compound & symmetry & functional & volume [Å³ per atom] & observed \\
\hline
CdZnTe2 & P3m1 & bond-order (force field) & 30.7 & - \\
MgPb$_3$I$_8$ & P2/m, monoclinic & PBE+D3(BJ) & 39.8 & - \\
Y2Sc3InAl2N8 & Pm & PET-MAD-S 1.6 (machine-learned potential) & 11.5 & - \\
MgZnBr$_4$ & C2/m, monoclinic & PET-OMAD-S+D3(BJ) (machine-learned potential) & 24.1 & - \\
InGa$_2$SbAs$_2$ & P3m1, trigonal & MACE-MPA-0+D3(BJ) (machine-learned potential) & 26.8 & - \\
φ-AgIn$_2$ & - & DFT (PBE) & 23.4 & volume 22.17 Å³/atom (diffraction) \\
PtInAl & F$\bar{4}$3m, cubic & PET-MAD-S 1.6 (machine-learned potential) & 19.7 & - \\
TaNbVC$_2$N & Pm, monoclinic & DFT (PBEsol) & 10.8 & - \\
Mo & Im-3m & PET-OMat-S (machine-learned potential) & 15.8 & volume 15.58 Å³/atom (diffraction) \\
TlInBi2F8 & Cm & DFT (PBE) & 22.4 & - \\
LiMg2Ag & Fm-3m & SevenNet-l3i5 (machine-learned potential) & 18.7 & - \\
AgBiO$_2$ & R$\bar{3}$m, rhombohedral & SevenNet-0 (machine-learned potential) & 19.0 & - \\
LiCuCl2 & P3m1 & PET-OMat-S+D3(BJ) (machine-learned potential) & 19.1 & - \\
HfSTe & P3m1, trigonal & DFT-LDA & 24.3 & - \\
aluminum arsenide & - & rev-vdW-DF2 & 23.5 & volume 22.67 Å³/atom (diffraction) \\
rutile chromium dioxide & P4$_2$/mnm, tetragonal & DFT (PBE) & 9.6 & volume 9.50 Å³/atom (diffraction) \\